Simulation summary

When unstrained SiSe2 (phase not stated) is measured, the band gap is 2.4 eV. At the r2SCAN+rVV10 level, SiSe2 (silicon diselenide) (space group Ibam) (uniaxial strain ∥ [100]: +1.5%) shows a calculated band gap of 2.29 eV. At the HSE06 hybrid DFT level, Ti3NP (space group I4/mcm) shows a calculated band gap of 0.00 eV. At the DFT (PBEsol) level, Ca3BeGe6 (calcium beryllium germanide) (space group Pm) shows a calculated band gap of 0.00 eV. At the RS-DDH level, MnC18N5H16O4 (space group P-1) (uniaxial strain ∥ [001]: +3%) shows a calculated band gap of 3.89 eV. According to vdW-DF2, Co2Rh3Pt2 intermetallic (space group C2/m) has a calculated band gap of 0.00 eV. At the DFT (PBEsol) level, Ag2UO4 (silver uranium oxide) (space group I4/mmm) shows a calculated band gap of 0.67 eV. At the DFT (PBEsol) level, RaAgSF (space group P4/nmm) shows a calculated band gap of 1.22 eV. At the r2SCAN meta-GGA level, ordered ZrReS0.5Te3.5 (space group P3m1) shows a calculated band gap of 0.00 eV. At the r2SCAN meta-GGA level, ordered Ga1.25Al0.75NAs (space group R3m) shows a calculated band gap of 0.00 eV. At the HSE06 hybrid DFT level, MgSnBi2 (space group I-42d) (at 6 GPa) shows a calculated band gap of 0.29 eV. At the HSE06 hybrid DFT level, V4Cd5O12 (space group C2/c) (on the lattice of V4Mn5O12) shows a calculated band gap of 1.44 eV. At the HSE06+D3(BJ) level, C14H10N4Te4 (space group P-1) (P = 1 GPa) shows a calculated band gap of 0.00 eV. At the LAK level, Ni3Pt5Si4 (nickel platinum silicide) (space group C2) shows a calculated band gap of 0.00 eV. According to DFT (PBEsol), Ca3Mg2Au2P4 (calcium magnesium gold phosphide) (space group P-3m1) has a calculated band gap of 0.00 eV. According to r2SCAN meta-GGA, Pt2Cu4Al9 intermetallic (space group P-3m1) has a calculated band gap of 0.00 eV. At the GW (G₀W₀@HSE06) level, InSb3S2Te4 (space group Pm) (+1% biaxial strain parallel to (001)) shows a calculated band gap of 0.60 eV. When TiB (Pnma) is measured, the band gap is 0 eV (a metal, no gap). At the optB88-vdW level, FeB-type titanium monoboride shows a calculated band gap of 0.00 eV. According to HSE06 hybrid DFT, ordered Zr0.5Ti0.5Se1.5Te0.5 (space group Cm) (P = 4.5 GPa) has a calculated band gap of 0.00 eV. According to HSE06 hybrid DFT, GaAl6NAs6 (space group Cm) (uniaxial strain ∥ [100]: -2.4%) has a calculated band gap of 1.18 eV. At the optB88-vdW level, MnTi2S4 (manganese titanium sulfide) (space group C2/m) (P = 2 GPa) shows a calculated band gap of 0.00 eV. As measured, Nb4GaS8 (cubic lacunar spinel, F-43m) at ambient pressure has a band gap of 0.13 eV (single crystal, 300 K, infrared reflectivity). At the GFN1-xTB (tight binding) level, Nb4GaS8 (space group F-43m) (at 2 GPa) shows a calculated band gap of 0.00 eV. At the B3LYP level, C6H23N3NiO7S (space group P-1) shows a calculated band gap of 4.70 eV. At the DFT (PBEsol) level, SrIr2O6 (space group P-31m) (+0.75% uniaxial strain along [0001]) shows a calculated band gap of 0.00 eV. Experimentally, SrRuO3 (Pnma) has a band gap of 0 eV (a metal, no gap). According to vdW-DF-cx, orthorhombic SRO has a calculated band gap of 0.00 eV. According to HSE06 hybrid DFT, Au3Li7 intermetallic (space group C2/m) (at the lattice parameters of Au3Ag7) has a calculated band gap of 0.00 eV. According to PBE0, In5As3S3 (space group Pmm2) ((010)-plane biaxial strain: +3.6%, cell clamped out of plane) has a calculated band gap of 1.49 eV. According to rSCAN, Mg5PdIn (space group P4/mmm) has a calculated band gap of 0.00 eV. At the HSE06 hybrid DFT level, Ti2TaMoRh2 intermetallic (space group P4mm) (at the lattice parameters of Ti2TaMoCu2) shows a calculated band gap of 0.00 eV. At the HSE06 hybrid DFT level, AuPF6 (space group F-43m) shows a calculated band gap of 3.33 eV. At the HSE06 hybrid DFT level, Sc2InSe4Cl (space group C2/m) shows a calculated band gap of 0.96 eV. According to RS-DDH, CaB2S4 (space group I4/m) has a calculated band gap of 4.26 eV. At the HSE06 hybrid DFT level, V2Cu3Pd3 intermetallic (space group Fmmm) shows a calculated band gap of 0.00 eV.